Calculated properties

Crystal & Symmetry & measured & Method & Remark & Result \\
\hline
L12 ScPt3 & Pm-3m & formation enthalpy -380 kJ/mol & HSE06+D3 & - & energy of formation -1.23 eV per atom \\
L12 trinickel silicide & - & Young's modulus 139.3 GPa & DFT-r2SCAN & - & isotropic shear modulus 117 GPa; isotropic Young's modulus 303 GPa; isotropic Poisson's ratio 0.291; elastic constant C11 349 GPa; elastic constant C12 187 GPa; elastic constant C13 187 GPa \\
LuFe2O4 & #166 & a = 3.441, c = 25.28 Å (diffraction) & DFT-PBE & - & lattice constant a 3.429 Å; lattice constant c 25.319 Å \\
Cs2CdSn3Se8 & P212121 & band gap 2.16 eV (orthorhombic) & B3LYP & it relaxed far from the starting structure & calculated least direct gap 2.63 eV \\
fluorite europium(II) fluoride & - & zone-centre TO phonon 203 cm⁻¹ (fluorite, 80 K) & BLYP & - & TO phonon at Γ 155 cm⁻¹ \\
tetragonal sodium borohydride & #137 & NaBH4 (I, Fm-3m): formation enthalpy -0.3167 eV/atom & DFT-r2SCAN & - & energy of formation -0.39 eV per atom \\
2H-aluminum nitride & - & zone-centre TO phonon 671.6 cm⁻¹ (wurtzite, 298 K, E1, Raman scattering) & B3LYP & the highest polar mode's & TO phonon at Γ 663 cm⁻¹ \\
CuAl2-type iron digermanide & - & - & PBE+D3 & - & volume 13.9 Å³ per atom \\
AlB2-type TaB2 & P6/mmm & bulk modulus 336.3 GPa (AlB2-type hexagonal, powder, equation of state from high-pressure X-ray diffraction) & RPBE & - & bulk modulus 294 GPa \\
Cs2SnP2Se6 & P21/c & - & PBE+D3 & - & energy of formation -0.60 eV per atom \\
orthorhombic gadolinium aluminate & - & - & B3LYP & of the electrons alone, at long wavelengths & refractive index 1.97; birefringence 0.0258 \\
La5Ge3 & #193 & a = 8.96, c = 6.8 Å (hexagonal) & r2SCANh & - & lattice constant a 9.030 Å; lattice constant c 6.958 Å \\